Computed values

Crystal & Space group & System & Functional & Remark & Result & experiment \\
\hline
orthorhombic Be$_2$P$_2$O$_7$ & Pmn2$_1$ & - & r²SCAN & - & atomic volume 11.8 Å³/atom & - \\
Cu2O, doped with 10^17.41 cm⁻³ K, grown at 490 °C with anion share 1 and 10^0 bar of hydrogen, annealed at 490 °C & - & - & VASP (PBEsol with hybrid band edges) & hydrogen from H2 or its compound with the anion, whichever gives it the lower chemical potential & acceptor ionization energy 0.145 eV & - \\
WS2: monolayer WS2 with 1 Au, 1 P and 1 W added, and 2 S removed, structure a7f37d & - & - & our DFT code (PBEsol) & - & net change in energy since the start -7.85 eV & - \\
tetragonal radium aluminum germanide RaAl$_2$Ge$_2$ & P4/nmm & (101) facet & r²SCAN & - & workfunction 2.62 eV & - \\
monoclinic Pd$_2$Pt$_2$In intermetallic & C2/m & - & r²SCAN & - & calculated density 15.00 g/cc; E$_{hull}$ (compound itself excluded from the hull) 31 meV/atom; cohesive energy 4.76 eV atom⁻¹; density of states at the Fermi energy 0.72 per eV per atom & - \\
BaAu & Fm-3m & - & GGA-PBE & - & calculated VBM–CBM gap 0.00 eV & - \\
orthorhombic Ag$_2$SeO$_4$ & Fddd & - & r²SCAN & - & atomic volume 14.8 Å³/atom & volume 14.60 Å³/atom (diffraction) \\
MoTe2, doped with 10^20.51 cm⁻³ Nb, grown at 800 °C with anion share 0.7 & - & - & our DFT code (r2SCAN) & - & log₁₀(p/cm⁻³) 20.51; acceptor ionization energy 0.0649 eV; base-10 logarithm of the equilibrium solubility in cm⁻³ 20.93; chemical potential excess over saturation -0.193 eV & - \\
Na3Mg2SbO6 & C2/m & - & r2SCAN+rVV10 & - & magnetic moment per atom 0.00 Bohr magnetons per atom & - \\
Ge, doped with 10^19.92 cm⁻³ Ga, grown at 800 °C & - & - & VASP (PBEsol with hybrid band edges) & - & log₁₀(p/cm⁻³) 19.92; decimal logarithm of the compensation charge density in cm⁻³ 12.54; base-10 logarithm of the equilibrium solubility in cm⁻³ 20.58; chemical potential excess over saturation -0.422 eV & - \\
tetragonal CsBePS$_4$ & I$\bar{4}$ & - & r2SCAN+rVV10 & - & magnetic moment per atom 0.00 Bohr magnetons per atom & - \\
ThSi2-type BaGe$_2$ & I4$_1$/amd & (101) facet & GGA-PBE & - & specific surface energy 0.53 J m-2 & - \\
Σ5(310) GB in V with two C solutes & - & - & GGA-PBE & - & grain boundary energy -0.601 J m-2; GB segregation energy -1.56 eV per solute; embrittling energy -1.11 eV per solute; E$_{seg}$ (weakest-bound solute) -1.60 eV & - \\
trigonal barium nickel manganese oxide Ba$_2$NiMnO$_6$ & P$\bar{3}$m1 & - & r2SCAN+U & - & maximum on-site magnetic moment 2.56 Bohr magnetons; J$_s$ 0.00 T; E(lowest non-FM order) − E(FM) -1 meV per magnetic atom & - \\
hexagonal Pt$_5$Sn intermetallic & P6$_3$/mcm & - & r²SCAN & - & calculated VBM–CBM gap 0.00 eV & - \\
Cu4AuSc5O10 & R-3m & - & HSE06 & - & calculated density 5.34 g/cc; E$_{hull}$ (compound itself excluded from the hull) 34 meV/atom & - \\
cation-first GaInP$_2$/Si$_7$Ge interface with Si$_7$Ge under +1% strain & - & - & our DFT code (r2SCAN) & positive if it keeps its carrier in the second material & ΔE$_v$ 0.616 eV; CB offset 0.286 eV & - \\
Si-terminated 3C-SiC(111) covered with 1/3 ML each of H, OLi and SH at −3% strain & - & - & GGA-PBEsol & - & surface grafting energy -0.857 eV per site & - \\
monoclinic lithium bismuth oxide LiBiO$_3$ & C2/m & - & r2SCAN+rVV10 & - & calculated density 6.66 g/cc; cohesive energy 3.86 eV atom⁻¹ & - \\
SiC: 4H-SiC with 2 C and 1 O added, and 1 Si removed, in charge state −1, structure cd7d46 & - & - & our DFT code (PBEsol) & - & net change in energy since the start -12.94 eV & - \\
solid solution of 50 mol% WS$_2$ in MoS$_2$, Nb-doped at a level of 10^19.1 cm⁻³, grown under hydrogen (10^−3.5 bar, 900 °C, anion share 0.4) and thermally annealed at 425 °C & - & - & our DFT code (r2SCAN) & hydrogen from H2 or its compound with the anion, whichever gives it the lower chemical potential & log₁₀(p/cm⁻³) 18.53; acceptor ionization energy 0.104 eV; base-10 logarithm of the equilibrium solubility in cm⁻³ 20.46; chemical potential excess over saturation -0.732 eV & - \\
orthorhombic ScOF & Pca2$_1$ & - & r²SCAN & - & E$_f$ -4.06 eV atom⁻¹ & - \\
Cl-Si(O)(O)-O-Si-Cl dimer at ε = −0.5% & - & - & VASP (PBE, half hole) & - & Si 2p XPS shift of the right-hand atom 1.76 eV & - \\
CsCl-type ScRh & - & - & GGA-PBE & - & calculated VBM–CBM gap 0.00 eV & band gap 0 eV (CsCl type, a metal, no gap) \\
RePt2 & I4/mmm & (001) surface & GGA-PBE & - & specific surface energy 1.62 J m-2 & - \\
monoclinic erbium lutetium chloride ErLuCl$_6$ & C2 & - & r2SCAN+rVV10 & - & atomic volume 28.7 Å³/atom & - \\
monoclinic LiVO$_2$(OH)$_2$ & P2$_1$ & - & r²SCAN & - & magnetic moment per atom 0.00 Bohr magnetons per atom & - \\
P-doped GaSe (10^18 cm⁻³) grown at 900 °C with an anion share of 0.75 & - & - & VASP (PBEsol) & - & log₁₀(p/cm⁻³) 17.39; acceptor ionization energy 0.102 eV; decimal logarithm of the compensation charge density in cm⁻³ 17.49; chemical potential excess over saturation -0.121 eV & - \\
Ga2O3, doped with 10^18 cm⁻³ Mg, grown at 800 °C with anion share 1 and 10^−2 bar of hydrogen, annealed at 700 °C & - & - & VASP (PBEsol with hybrid band edges) & hydrogen from H2 or its compound with the anion, whichever gives it the lower chemical potential & acceptor ionization energy 1.14 eV & - \\
CuGaSe2, doped with 10^18.5 cm⁻³ Li, grown at 650 °C with anion share 1 and copper share 1 & - & - & VASP (PBEsol with hybrid band edges) & a lower limit & base-10 logarithm of the equilibrium solubility in cm⁻³ 21.50 & - \\
cubic AgAuCd$_2$ intermetallic & Fm$\bar{3}$m & - & GGA-PBE & - & magnetic moment per atom 0.00 Bohr magnetons per atom & - \\
Tb2ErNi2 & C2/m & - & r²SCAN & 4f moments left out & maximum on-site magnetic moment 0.04 Bohr magnetons; J$_s$ 0.03 T; absolute DOS spin polarization at E$_F$ 9 % & - \\